First-principles data

Formula & Symmetry & Case & Method & Remark & Result & lab value \\
\hline
γ-CuBr & #216 & - & r2SCAN+D4 & - & volume 22.3 Å³/atom & volume = 23.03 Å³/atom (diffraction) \\
(1 1 0)-oriented Ag1 C1 La1 surface & #12 & - & r2SCAN+rVV10 & - & work function 2.63 eV & - \\
strontium-doped Cu$_2$O with a dopant concentration of 10^15 cm⁻³, grown at 690 °C and anion share 0.8 & - & - & VASP (PBEsol with hybrid band edges) & - & log10 of the compensating charge per cm³ 18.48 & - \\
Al6 Tb2 Th1 & #164 & - & r2SCAN meta-GGA & 4f levels left out & calculated band gap 0.00 eV & - \\
Cl6 Na3 Y1 & #70 & element: Na, temperature: 600, vacancies: 2 & PET-MAD corrected by r2SCAN+rVV10, by classical dynamics & the mean slope of a curved Arrhenius plot & activation energy of Na's diffusion with 2% of its sites empty, in dynamics under a potential corrected by DFT 0.47 eV & - \\
O7 P2 Pb1 & #4 & - & G0W0 from r2SCAN & - & calculated band gap by G0W0 4.70 eV & - \\
Ge1 Te1 & #186 & - & r2SCAN+rVV10 & - & net magnetic moment 0.00 μB/atom & - \\
AlTaO4 & C2/m & - & r2SCAN meta-GGA & - & formation energy -3.20 eV/atom & - \\
Ca in a 250 nm thick Ga$_{21}$In$_{15}$N$_{36}$ layer doped to 3 × 10¹⁶ cm⁻³ & - & - & drift-diffusion with HSE06 levels and capture coefficients & - & log10 of the dark current -25.5 A/cm² & - \\
Heusler Fe$_2$TiSi & - & - & r2SCAN meta-GGA & - & net magnetic moment 0.00 μB/atom & - \\
K1 N3 Th2 & #164 & - & r2SCAN+rVV10 & - & density 7.98 g/cm³; energy above competing phases 2 meV/atom; cohesive energy 6.16 eV/atom & - \\
PtTh2N2 & P-3m1 & (01-11) surface & r2SCAN meta-GGA & - & surface energy 0.88 J/m2 & - \\
ZnGeO$_3$ ilmenite & - & ion: Zn, by: vacancy, directions: 1 & PBEsol (on a learned potential's structures, which DFT didn't relax again where its forces were small, with any size correction from that potential's own relaxations) & - & migration barrier for Zn by vacancies 0.58 eV & - \\
Ba1 Cd1 Pt1 & #62 & - & r2SCAN meta-GGA & - & net magnetic moment 0.00 μB/atom & - \\
zinc-doped GaAs with a dopant concentration of 10^15.4 cm⁻³, annealed at 450 °C after growth at 600 °C, an anion share of 0.5 and a hydrogen partial pressure of 10^−1 bar & - & - & VASP (PBEsol) & an upper limit & log10 of the compensating charge per cm³ 12 & - \\
(1 1 1)-oriented Ge2 Ni1 surface & #225 & no spin & r2SCAN+rVV10 & - & surface energy 1.02 J/m2 & - \\